DD-r2SCANH run on zircon-type ScVO4 (I41/amd), Ga substituting for V, 1 in 8 finished: calculated largest spacing between adjacent energy levels near the Fermi level = 2.870 eV, calculated highest occupied to lowest unoccupied eigenvalue gap = 0.972 eV, total spin moment per cell = 2 μ_B, largest on-site spin moment = 0.433 μ_B [experiment: undoped ScVO4 (I41/amd): optical gap 3.49 eV (77 K, lowest band of the luminescence excitation spectrum)]